DFT results

According to r²SCAN, CaMg2S3 (P-3m1) has a cell parameter a of 3.792 Å, a c-axis length of 9.306 Å, a ρ of 2.649 g/cm³ and an average nearest-neighbor distance of 2.654 Å.

At the HSE06 level, V2Fe (P-3m1) shows a D(E) averaged from about 0.2 eV below to about 0.2 eV above EF of 0.245 states/eV per atom, an arithmetic mean of the Voigt and Reuss shear moduli of 123.9 GPa, an E_VRH of 318.7 GPa, a single-crystal elastic constant C11 of 406.3 GPa, a single-crystal elastic constant C12 of 156.4 GPa and a single-crystal elastic constant C13 of 184.5 GPa.

At the r2SCAN+D3(BJ)-ATM level, TiBrCl2 (P1) shows a maximum spin magnetic moment on a single atom of 0.854 μB.

According to r²SCAN, Pt2CoNi (C2/m) has a ρ of 15.66 g/cm³, an average nearest-neighbor distance of 2.632 Å, a cell parameter a of 8.641 Å, a lattice parameter b of 2.703 Å, a c-axis length of 4.684 Å and a cell angle beta (conventional cell) of 100.2 deg.

According to r²SCAN, Pt6Ge2Si (P-62m) (remark: doubtful: it includes the strain energy of another functional's geometry) has a formation energy per atom of -0.5 eV per atom.

According to HSE06, kesterite-type CZTS ((001)-plane biaxial strain: +2.4%) has a cell volume per atom of 21 Å^3/atom. Experimentally, unstrained Cu2ZnSnS4 (I-4) has a volume of 20.02 Å³/atom (293 K, diffraction).

According to PET-MAD-S 1.6 (machine-learned potential), Rb3YI6 (R-3) has an arithmetic mean of the Voigt and Reuss shear moduli of 4.33 GPa, an E_VRH of 11.30 GPa, a single-crystal elastic constant C11 of 16.83 GPa, a single-crystal elastic constant C12 of 8.84 GPa, a single-crystal elastic constant C13 of 5.65 GPa and a single-crystal elastic constant C33 of 14.06 GPa.

At the r²SCAN level, V2B3 (Cmcm) ((001) biaxial strain, ε∥ = +2%, ε⊥ = 0) shows a min. optical phonon freq. at Γ (imag. as negative) of 177.8 1/cm.